Computed values

Within r2SCAN+D3(BJ)-ATM, monoclinic PtHfSrBaO6 (space group Cm, No. 8) is found to have a maximum phonon frequency at Γ (simulation cell) of 819.5 cm⁻¹ and a mixing enthalpy with respect to C2/m Sr2HfPtO6 and C2/m Ba2HfPtO6 of 11.90 meV/atom. monoclinic Sn2BaO3 (space group C2/c, No. 15) (applied [001]–[010] shear of +2.25%) was studied in DD-PBE0, where its calculated minimum direct band gap equals 2.540 eV. Within PET-OMat-S (machine-learned potential), WC-type MoP (biaxially strained by +3% in the (11-20) plane) is found to have a softest optical mode frequency at q = 0 (negative if unstable) of 322.3 cm⁻¹. Within GFN1-xTB (tight binding), ε-TiO (remark: without LO-TO splitting) is found to have a highest Γ-point phonon frequency of 478 cm⁻¹. Within BEEF-vdW, monoclinic BiSAt (space group P21/m, No. 11) (+4.5% strain applied along the [100] axis) is found to have a calculated minimum direct band gap of 1.707 eV. Within r2SCAN, hexagonal Co2CuAgO4 (space group P-6m2, No. 187) is found to have a hole effective mass m_h* harmonically averaged over directions of 5.234 m₀, a Voigt–Reuss–Hill shear modulus of 64.93 GPa, an E_VRH of 175.4 GPa, an elastic stiffness constant C11 of 313.8 GPa and an elastic stiffness constant C12 of 99.61 GPa. Nb6RhGa (space group Pm-3) was studied in HSE03, where its calculated band gap E_g equals 0.0 eV. Within PET-OMat-S (machine-learned potential), rhombohedral AlGaAsSb (space group R3m, No. 160) is found to have a Voigt–Reuss–Hill shear modulus of 31.29 GPa, an E_VRH of 78.42 GPa, an elastic stiffness constant C11 of 97.95 GPa, an elastic stiffness constant C12 of 32.06 GPa, an elastic stiffness constant C13 of 26.95 GPa and an elastic stiffness constant C33 of 108.9 GPa. cubic PbAuCs2F6 (space group Fm-3m, No. 225) was studied in TM, where its volume per atom equals 20 Å3/atom. Within PBEsol, hexagonal SiO2 (space group P6322, No. 182) (+1.6% strain applied along the [0001] axis) is found to have a calculated band gap E_g of 5.5 eV. As measured, unstrained SiO2 (P3121) has a band gap of 8.6 eV (XPS valence edge plus core-level electron energy loss onset). Within TPSS, alpha-NaBH4 (space group F-43m) is found to have a calculated band gap E_g of 7.2 eV. Within r2SCAN, orthorhombic AlGa3InN5 (space group Imm2, No. 44) is found to have a softest optical mode frequency at q = 0 (negative if unstable) of 100.7 cm⁻¹, a directionally averaged lattice thermal conductivity κ_L at 300 K of 73.58 W/(m K) and an average lattice thermal conductivity of the isotopically pure crystal at 300 K of 79.28 W/(m K). monoclinic Cu3InS2 (space group C2/m, No. 12) was studied in HSE06, where its volume per atom equals 18 Å3/atom. Within r2SCAN, Cs2NaFeCl6 double perovskite (space group Fm-3m) (+2.25% shear strain between [001] and [110]) is found to have a largest on-site spin moment of 4.072 Bohr magnetons, an E_strain of 0.595 meV/atom and a shear stress σ_s of 0.305 GPa. Experiment gives unstrained Cs2NaFeCl6 (Fm-3m) an ordered moment of 3.4 μB (for Fe, 1.5 K, neutron powder diffraction). Within PET-OMat-S+D3(BJ) (machine-learned potential), CsCl-type KH (space group Pm-3m) (+2.4% biaxial strain in the (001) plane, other dimensions held) is found to have an E_strain of 3.699 meV/atom and a mean in-plane stress σ_∥ (positive = tensile) of 1.264 GPa. Within r2SCAN, hexagonal InSH (space group P-6m2, No. 187) (lattice parameters set to LaSH values) is found to have a density of states within about 0.2 eV of the Fermi energy of 0.438 states/eV per atom and an average band velocity magnitude at E_F of 4.500 10⁵ m/s. Within GFN1-xTB (tight binding), tetragonal ordered Sn0.25Si0.75 (space group P-4m2, No. 115) (+1.5% strain applied along the [100] axis) is found to have an E_strain of 1.375 meV/atom and a stress along the uniaxial loading direction (positive for tension) of 1.250 GPa. Ce2O2Te (space group P-3m1) was studied in PBEsol, where its density of states within about 0.2 eV of the Fermi energy equals 2.321 states/eV per atom, its spin polarisation near the Fermi level equals 91.86 %, its Voigt–Reuss–Hill shear modulus equals 53.42 GPa, its E_VRH equals 134.6 GPa, its elastic stiffness constant C11 equals 158.1 GPa and its elastic stiffness constant C12 equals 62.98 GPa. Within PBEsol, orthorhombic ScLaGe2 (space group Amm2, No. 38) is found to have a formation energy of -0.8 eV atom⁻¹. Y2ZnSi2 (space group Immm) was studied in PBEsol, where its electron-phonon resistivity at 300 K equals 41 μΩ cm. Within PBEsol, orthorhombic LuHfB4 (space group Pmmm, No. 47) (lattice parameters set to HfZrB4 values) is found to have a density of states within about 0.2 eV of the Fermi energy of 0.188 states/eV per atom. Within HSE06, rhombohedral IrRu3Sc2 (space group R-3m, No. 166) is found to have a density of states within about 0.2 eV of the Fermi energy of 0.558 states/eV per atom, a Voigt–Reuss–Hill shear modulus of 64.60 GPa, an E_VRH of 176.4 GPa, an elastic stiffness constant C11 of 318.1 GPa, an elastic stiffness constant C12 of 183.6 GPa and an elastic stiffness constant C13 of 168.8 GPa. Within PBEsol, In6SbPTe4 (space group C2/m) (remark: without LO-TO splitting) is found to have a highest Γ-point phonon frequency of 202 cm⁻¹. TiNb2CN2 (space group P3m1) was studied in r2SCAN, where its calculated band gap E_g equals 0.0 eV. ZrHfN2 (space group R-3m) was studied in LDA, where its formation energy equals -2.2 eV atom⁻¹. rhombohedral Al4CdP4Te (space group R3m, No. 160) was studied in PBEsol, where its formation energy equals -0.5 eV atom⁻¹. orthorhombic InTiHf3 (space group Imm2, No. 44) (+2% strain applied along the [100] axis) was studied in r2SCAN (remark: without LO-TO splitting), where its highest Γ-point phonon frequency equals 222 cm⁻¹. Within PBEsol, tetragonal InRh2Fe (space group P4/mmm, No. 123) (uniaxial strain ∥ [100]: -4.5%, transverse dimensions constant) (remark: without LO-TO splitting) is found to have a highest Γ-point phonon frequency of 250 cm⁻¹. Within HSE12s, AgAlSnTe2S2 (space group C2) is found to have a calculated band gap E_g of 1.9 eV. orthorhombic TaSc3O7 (space group C2221, No. 20) was studied in r2SCAN, where its formation energy equals -3.6 eV atom⁻¹. Al2BAs3 (space group P3m1) (+0.5% uniaxial strain along [0001]) was studied in N12, where its E_strain equals 0.249 meV/atom and its stress along the uniaxial loading direction (positive for tension) equals 0.901 GPa. Within PBEsol, In5As2PSO2 (space group Pmm2) is found to have a volume per atom of 26 Å3/atom.